As measured, ZnTe (F-43m) has a band gap of 2.2 eV (approximate). HSE06@PBE gives hexagonal ZnTe [P6₄22] a theoretical energy band gap of 1.27 eV.

PBE predicts that a free-standing 2D crystal of HfTiSe₂Te₂ (+2% biaxial strain in its plane) has a work function φ of 4.97 eV.

LDA gives rhombohedral Fe₂Co₂Ni [R3m] a net spin moment of 1.66 μB/atom.

MACE-MPA-0 (machine-learned potential) predicts that rhombohedral BaZnC₂O₆ [R3̄m] has a bulk modulus B of 74 GPa.

PBEsol+D3(BJ) gives a sheet of P a conduction band minimum below the vacuum level of 4.29 eV.

PET-OMat-S (machine-learned potential) gives tetragonal Th₂Zn [I4/mcm] (remark: without LO-TO splitting) a highest-frequency Γ mode without LO–TO splitting of 149 cm^-1.

PBEsol gives trigonal Zn₃SSeTe [P3m1] (-1.5% biaxial strain in the (0001) plane) a lattice strain Δd/d_0 of the (0001) planes of 0.971 %.

As measured, ZnO (P63mc) has a volume of 11.80 Å³/atom (diffraction). optB88-vdW gives tetragonal ZnO [P4₂/mmc] a mean atomic volume of 12.3 A^3/atom.

PBEsol gives monoclinic SiGe₃O₈ [C2] (+1% uniaxial strain along [100]) an E_strain of 0.148 meV/atom and a uniaxial normal stress (compression negative) of 0.360 GPa.

PET-OMat-S (machine-learned potential) gives cubic NbAl₁₂ [Im3̄] a mean atomic volume of 17.4 A^3/atom.

PBE0 gives YAH (YAlO₃) a theoretical energy band gap of 5.93 eV.

PET-OMat-S (machine-learned potential) gives trigonal HgMg₅Se₂Te₄ [P3m1] a formation energy of -0.83 eV per atom.